Simulation summary

formula, space group, case, expt., method, remark, result
fluorite-type CrH2, -, -, -, r²SCAN, not the ground state; doubtful, GH 64.68 GPa; aggregate Young's modulus Y (VRH) 155.4 GPa; elastic constant C11 169.6 GPa; elastic constant C12 45.24 GPa; elastic constant C44 66.42 GPa; Hill-averaged Poisson ratio 0.201
B2 MnAu, Pm-3m, +1.5% biaxial strain in the (111) plane, -, r²SCAN, -, magnetization M 0.0 μB per atom
ordered Hf0.75Ti0.25O2, P-4m2, at 16 gigapascals, -, GGA-PBE, -, atomic volume 10 Å^3/atom
ordered In0.375Sc0.625N, P3m1, -, -, PET-OMAD-S+D3(BJ) (machine-learned potential), -, formation energy from the elements -1.2 eV per atom
SiC, Iba2, -, SiC (R3m): volume 10.33 Å³/atom (diffraction), r²SCAN, -, atomic volume 10 Å^3/atom
rutile GeO2, -, -, "optical gap 5.35 eV (rutile, direct-allowed transition)", BLYP, -, calculated energy band gap 0.8 eV
rock-salt NaI, -, -, band gap 5.9 eV, HSE06@PBE, -, calculated energy band gap 4.7 eV
ordered Sc0.5In0.5N, P4/mmm, -, -, r²SCAN, -, atomic volume 12 Å^3/atom